Within MACE-MPA-0 (machine-learned potential), Co3 Pt1 Ru1 Si10 (Imm2, orthorhombic) is found to have a volume of 14.0 A^3/atom.
ordered Sn0.1Si0.4Ge0.5 (R3m, rhombohedral) (under biaxial strain of -1.5% in the (10-10) plane) was studied in GFN1-xTB (tight binding), where its volume equals 23.6 A^3/atom.
Within DFT-PBE, zinc-blende Si0.5Ge0.5 (under biaxial strain of -1.5% in the (001) plane) is found to have a volume of 21.7 A^3/atom.
Sn2CGe (Pm) (at 3 GPa) was studied in optB88-vdW, where its volume equals 20.0 A^3/atom.
ordered Mg0.5Zn0.5O (P3m1, trigonal) (under biaxial strain of +2% in the (0001) plane) was studied in WC, where its volume equals 11.8 A^3/atom.
Experiment gives unstrained Mo6 Pb1 S8 (R-3) a volume of 18.63 Å³/atom (diffraction). Mo6 Pb1 S8 (R-3, rhombohedral) (under biaxial strain of +3% in the (0001) plane) was studied in DFT-PBEsol, where its volume equals 19.1 A^3/atom.
Experiment gives unstrained As1 In1 (F-43m) a volume of 27.79 Å³/atom (diffraction). As1 In1 (under uniaxial strain of +2% in the [001] direction) was studied in GFN1-xTB (tight binding), where its volume equals 28.2 A^3/atom.
Within DFT (LDA), Ti5B2Si (I4/mcm) is found to have a volume of 12.7 A^3/atom.
Ga1 Sb1 was studied in PBE+D3, where its volume equals 29.7 A^3/atom.
Within DFT-PBE, Al1 As2 In2 P1 (Cm, monoclinic) (pressure: 4 GPa) is found to have a volume of 24.8 A^3/atom.
Within DFT-r2SCAN, AgCu2Sb (F-43m) (at 6 GPa) is found to have a volume of 15.7 A^3/atom.
Within SevenNet-0+D3(BJ) (machine-learned potential), ordered In0.5Ga0.25Al0.25N (I-4, tetragonal) is found to have a volume of 13.2 A^3/atom.
As measured, Hf1 O2 (P21/c) has a volume of 11.53 Å³/atom (diffraction). Within AM05, Hf1 O2 (P42/nmc, tetragonal) is found to have a volume of 10.8 A^3/atom.
Experiment gives unstrained SrSi2 (I41/amd) a volume of 22.63 Å³/atom (diffraction). Within DFT-PBEsol, β-SrSi2 (I41/amd) (+0.75% biaxial strain in the (001) plane) is found to have a volume of 22.5 A^3/atom.
In experiments on unstrained Te (P3121), the volume is 33.94 Å³/atom (diffraction). Within PBEsol+D3, trigonal Te (under biaxial strain of +1% in the (10-10) plane) is found to have a volume of 31.9 A^3/atom.
Mg2OsH6 (Fm-3m) was studied in PET-OMat-S (machine-learned potential), where its volume equals 8.3 A^3/atom.
Within DFT (LDA), Al2 N1 P1 (P3m1, trigonal) is found to have a volume of 14.7 A^3/atom.
In the lab, TiRu (Pm-3m) at ambient pressure shows a volume of 14.42 Å³/atom (diffraction). Within PET-OMat-S (machine-learned potential), CsCl-type TiRu (pressure: 5 GPa) is found to have a volume of 14.3 A^3/atom.
In experiments on Ir1 Mo1 (Pmma), the volume is 14.64 Å³/atom (diffraction). Ir1 Mo1 (P-6m2, hexagonal) was studied in rSCAN, where its volume equals 14.8 A^3/atom.
Within DFT-PBEsol, Mg4ReN4 (P-43m) (-1.5% biaxial strain in the (001) plane) is found to have a volume of 12.2 A^3/atom.
Within rVV10, C1 Se1 Si2 Te5 (P3m1, trigonal) is found to have a volume of 26.2 A^3/atom.
Within DFT-PBE, Al2 Lu1 O6 Y1 (P-3m1, trigonal) (under biaxial strain of -0.8% in the (10-10) plane) is found to have a volume of 11.7 A^3/atom.
As1 In3 P1 Sb1 (P3m1, trigonal) was studied in DFT (LDA), where its volume equals 28.7 A^3/atom.
Au2 Cu1 Mn3 Sn2 (Amm2, orthorhombic) (under uniaxial strain of +2% in the [100] direction) was studied in PET-OMat-S (machine-learned potential), where its volume equals 17.1 A^3/atom.
Bi1 Ge1 S4 Sb1 (I-4m2, tetragonal) was studied in SevenNet-0 (machine-learned potential), where its volume equals 24.8 A^3/atom.
Within PET-OMat-S (machine-learned potential), N4 Os1 Zn4 (P-43m, cubic) is found to have a volume of 13.6 A^3/atom.
Within DFT-PBE, ordered Sn0.25Si0.75O2 (Immm, orthorhombic) is found to have a volume of 9.2 A^3/atom.
Within MS2, Cu1 Pd5 Sn6 (P-3m1, trigonal) is found to have a volume of 19.3 A^3/atom.
Experiment gives AlPO4 (P3221) at ambient pressure a volume of 12.88 Å³/atom (298 K, diffraction). berlinite (AlPO4) (pressure: 10 GPa) was studied in PET-OMat-S (machine-learned potential), where its volume equals 11.1 A^3/atom.
Within DFT-r2SCAN, ordered Ga0.75In0.25As (P3m1, trigonal) is found to have a volume of 24.2 A^3/atom.
Within PET-MAD-S 1.6+D3(BJ) (machine-learned potential), Hf3Si3N8 (P-6) is found to have a volume of 13.3 A^3/atom.
Within DFT-PBE, Lu1 Y1 (Pm-3m, cubic) is found to have a volume of 31.2 A^3/atom.